{"compound": "tetragonal Al2 C1 Te1 (101) surface", "space_group": "No. 122", "method": "r2SCAN+rVV10", "valence band maximum below the vacuum level [eV]": 4.69}
{"compound": "cubic Ba2 Lu1 O6 Sb1", "space_group": "No. 225", "method": "r2SCANh, of the electrons alone, at long wavelengths", "double refraction": 0.000, "RI": 1.965}
{"compound": "tetragonal Mn1 Rb1 Te2 (110) surface", "space_group": "No. 119", "method": "r2SCAN", "surface energy [J m⁻²]": 0.04}
{"compound": "tetragonal Cd2 Hg2 Te5 Zn1", "space_group": "No. 119", "method": "HSE06", "calculated E_g^dir [eV]": 0.88}
{"compound": "orthorhombic Ba2 Sb2 Zn1", "space_group": "No. 72", "method": "HSE06", "calculated E_g^dir [eV]": 1.01, "ρ [g/cm3]": 5.37, "signed distance to the hull of all other phases (positive above) [meV per atom]": -66}
{"compound": "tetragonal ordered CdSe₀.₅S₀.₅", "space_group": "No. 122", "method": "an optimally tuned hybrid (PBE-based, with a spin-orbit correction)", "calculated lowest direct band gap minus fundamental band gap from the optimally tuned hybrid [eV]": 0.00}
{"compound": "trigonal Ca1 In3 La2", "space_group": "No. 164", "method": "linear response in r2SCAN", "r2SCAN electron-phonon coupling constant λ including any spin-orbit correction": 0.59}
{"compound": "orthorhombic Ag4 Au4 Ba3", "space_group": "No. 71", "method": "r2SCAN", "total magnetic moment per atom [Bohr magnetons per atom]": 0.00}
{"compound": "CuMg2AlSe4", "space_group": "Pmn21", "method": "r2SCAN+rVV10", "mean refractive index change per unit pressure [10⁻³ per GPa]": 1.97, "max. stress optical coefficient (SOC) [per TPa]": 15.65, "maximum acousto-optic figure of merit M_2 for longitudinal waves [10⁻¹⁵ s³/kg]": 1.61, "Brillouin figure (n⁷p²/ρv)_max [10⁻⁹ m² s/kg]": 82.3}
{"compound": "ZrNb2C3", "space_group": "P-3m1", "method": "r2SCAN", "ρ [g/cm3]": 7.34, "signed distance to the hull of all other phases (positive above) [meV per atom]": 6, "E_coh per atom [eV/atom]": 7.68, "DOS at E_F [per eV per atom]": 0.28}
{"compound": "orthorhombic Au1 Ca1 In2 (112) surface", "space_group": "No. 63", "method": "r2SCAN", "surface energy [J m⁻²]": 0.77}
{"compound": "half-Heusler ZrPtSn", "method": "r2SCAN", "κ_ph,a (300 K, r2SCAN BTE) [W m⁻¹ K⁻¹]": 16.51, "r2SCAN lattice thermal conductivity κ_L in the b direction at 300 K from the phonon Boltzmann equation [W m⁻¹ K⁻¹]": 16.51, "lattice thermal conductivity κ_L in the c direction at 300 K from the phonon BTE with the r2SCAN functional [W m⁻¹ K⁻¹]": 16.51, "r2SCAN BTE mean free path Λ_50 at 50% thermal conductivity accumulation at 300 K [nm]": 61.8, "average LTC at 300 K excluding isotope scattering, from r2SCAN Boltzmann transport calculations [W m⁻¹ K⁻¹]": 17.39, "four-phonon contribution to the total scattering rate of heat-carrying phonons at 300 K (BTE, r2SCAN) [%]": 5.2}
{"compound": "α-quartz BeF₂", "method": "r2SCAN+U", "total magnetic moment per atom [Bohr magnetons per atom]": 0.00}
{"compound": "tetragonal Bi3 O2 Sr7", "space_group": "No. 139", "method": "r2SCAN", "electrical resistivity due to phonon scattering at 300 K in the direction of highest conductivity, calculated with r²SCAN [μΩ·cm]": 75.60}
{"compound": "perovskite YScO₃", "method": "r2SCAN, harmonic", "frequency of the lowest-lying optic mode at the Brillouin-zone centre (r²SCAN, imaginary taken as negative) [cm^-1]": 96, "highest Γ-point phonon frequency without LO-TO splitting (r2SCAN) [cm^-1]": 666, "softest cell-doubling zone-boundary phonon in r2SCAN (imaginary frequencies given as negative) [cm^-1]": 43, "frequency of the leading phonon instability in r²SCAN (negative, 0 if no mode is unstable) [cm^-1]": 0, "highest frequency in the r²SCAN phonon dispersion [cm^-1]": 705, "mean phonon wavenumber at the r²SCAN level [cm^-1]": 340}
{"compound": "Cd3BeS4", "space_group": "I-42m", "method": "a model fitted to full electron-phonon transport (PBEsol, on bands fitted to HSE06's)", "maximum n-type power factor [μW/(cm K²)]": 3.9}
{"compound": "trigonal Ba3 Nb2 O9 Sr1", "space_group": "No. 164", "method": "DD-r2SCANH with spin-orbit coupling", "calculated energy gap [eV]": 5.39}
{"compound": "orthorhombic Ba2 Lu2 O5", "space_group": "No. 46", "method": "r2SCANh", "calculated energy gap [eV]": 3.48}
{"compound": "Ca5Si2O8(SO4)", "space_group": "Pnma", "method": "r2SCAN", "atomic volume [Å3/atom]": 13.3, "experiment": "volume = 13.44 Å³/atom (diffraction)"}
{"compound": "monoclinic Cs1 Ga1 S3", "space_group": "No. 14", "method": "HSE06", "calculated energy gap [eV]": 3.64, "experiment": "optical gap = 2.78 eV (at an unstated temperature, by diffuse reflectance spectroscopy, on a powder)"}
{"compound": "Ta2Al4C5", "space_group": "R-3m", "method": "Eliashberg theory (on r2SCAN's linear response, with PBEsol's spin-orbit correction)", "r2SCAN electronic specific heat coefficient γ, including any spin-orbit correction [mJ/(mol K²)]": 6.84, "T_c (anisotropic Eliashberg, r2SCAN, any SOC correction included) [K]": 8.4, "λ": 0.96, "isotropic Eliashberg T_c [K]": 8.2, "spread of the SC gap Δ(k) over the FS (r2SCAN, incl. any SOC correction) [%]": 23, "London magnetic penetration depth of the defect-free crystal (r2SCAN plus any SOC correction) [nm]": 92}
{"compound": "tetragonal Ge1 In2 S1 (110) surface", "space_group": "No. 122", "method": "r2SCAN", "surface energy [J m⁻²]": 0.50}
{"compound": "triclinic Ge4 O10 Zr1", "space_group": "No. 2", "method": "r2SCAN with the gap of HSE06, with independent particles", "film extinction coefficient at 633 nm": 0.00, "633 nm refractive index (RI) of the film": 2.00}
{"compound": "rhombohedral La1 N3 O3 Sr1 Ta2", "space_group": "No. 155", "method": "HSE06", "total magnetic moment per atom [Bohr magnetons per atom]": 0.00}